Computed values

r2SCAN+rVV10 predicts that an atomically thin sheet of 3R-MoS2 (R3m, rhombohedral) (layer count 2) has a calculated band gap of 1.3 eV.
r2SCAN meta-GGA predicts that the (110) half-Heusler BiCoZr surface (6.6 Å thin film) (remark: doubtful: the gap is so narrow that the bands may be crossed or inverted) has a calculated band gap of 0.1 eV.
DFT-LDA predicts that the (11-20) surface of InBSb2 (P3m1) (4.0 Å film) has a calculated band gap of 0.7 eV.
DFT (PBE) predicts that the (001) surface of monoclinic NiP2 (C2/c) (14.5 Å film) has a calculated band gap of 0.0 eV. In the lab, bulk NiP2 (C2/c) shows a band gap of 0.73 eV (optical absorption edge at room temperature).